NaBr [Pm-3m] / GW (G0W0 from PBE) / calculated band gap 5.1 eV; vs measured: NaBr (NaCl structure, Fm-3m): band gap = 7.5 eV (approximate value)
AgBiO2 [C2/m], under uniaxial strain of -1.2% in the [001] direction / HSE06@PBE / calculated band gap 2.2 eV
Cd2Hg5Te7 [R3m] / GGA-PBEsol / atomic volume 35 Å3/atom
RbLaTa2O7 [P4/mmm], under biaxial strain of +3% in the (110) plane, other dimensions fixed / r²SCAN / mean NN distance 2.131 Å / shortest Ta–X distance (X in the first shell) 1.795 Å / longest center-to-vertex distance in the Ta coordination polyhedron 2.013 Å
GaAl2N3 [P3m1], ε_biax = -1% in the (11-20) plane / HSE06@PBE / calculated band gap 4.3 eV; vs measured: GaAl2N3 (alloy, P63mc): band gap = 4.87 eV (film, optical transmittance and reflectance)
MnTe [Fm-3m], +0.5% biaxial strain in the (111) plane / GGA-PBE (remark: not the ground state; doubtful: it includes the strain energy of another functional's geometry) / strain energy Es -2.418 meV per atom
ZrNbSiGe [Pmmm] / PW91 / near-Fermi-level density of states (DOS, window half-width ≈ 0.2 eV) 0.490 states/eV per atom
ZnSn3O4 [P4/mmm] / MACE-MPA-0 (machine-learned potential) / lowest zone-centre optic mode frequency (negative when imaginary) -242.1 cm^-1
ZB InP, ε_biax = +2% in the (001) plane / GW (G0W0 from LDA) / calculated direct band gap 1.041 eV; vs measured: unstrained InP (F-43m): band gap = 1.35 eV (300 K)
VPt2S6, sheet / GGA-PBE / E_f -0.5 eV/atom
ZnSiPAs [R3m], ε_biax = -2% in the (0001) plane / GGA-PBE / lattice parameter a 3.825 Å / unit-cell parameter c 19.31 Å / density 4.058 g/cm3 / mean NN distance 2.338 Å / shortest As–X distance (X in the first shell) 2.303 Å / longest center-to-vertex distance in the As coordination polyhedron 2.360 Å
WSiC2 [P6_3mc] / TPSS / near-Fermi-level density of states (DOS, window half-width ≈ 0.4 eV) 0.435 states/eV per atom
CrMoC2 [R-3m], ε_biax = -1% in the (0001) plane / GGA-PBE / total magnetic moment per atom 0.4 μB/atom
TiTa [Cmmm], constrained to the HfTa lattice / GGA-PBEsol / near-Fermi-level density of states (DOS, window half-width ≈ 0.2 eV) 1.991 states/eV per atom / avg. Fermi velocity vF 3.203 10⁵ m/s
Ag2TaNbO6 [R3] / MACE-MPA-0 (machine-learned potential) / lowest zone-centre optic mode frequency (negative when imaginary) 64.64 cm^-1
Ge3Si5 [Cm], ε_biax = +3% in the (100) plane / GFN1-xTB (tight binding) / atomic volume 25 Å3/atom
Ga3NPAs [P3m1] / DFT-LDA / E_f -0.3 eV/atom
LiCu3O2 [R-3m] / GGA-PBE / atomic volume 13 Å3/atom
Ge4SSe2Te [Pm], +1% biaxial strain in the (001) plane, other dimensions held / rev-vdW-DF2 / strain energy Es 1.231 meV per atom / mean in-plane stress σ∥ (positive = tensile) 0.900 GPa
Ge2SSe, sheet / GGA-PBE / electron affinity χ 3.6 eV
La2GaAlO6 [R-3] / GW (G0W0 from PBE) / calculated direct band gap 6.547 eV
KBiZr2O6 [P4/mmm] / HSE06@PBE / calculated band gap 3.6 eV
BaCaF4 [R-3m], ε_biax = -0.75% in the (11-20) plane / GGA-PBE / calculated band gap 6.2 eV
ZnSiN2 [P-6m2] / LDA+SOC / near-Fermi-level density of states (DOS, window half-width ≈ 0.2 eV) 0.273 states/eV per atom / avg. Fermi velocity vF 5.091 10⁵ m/s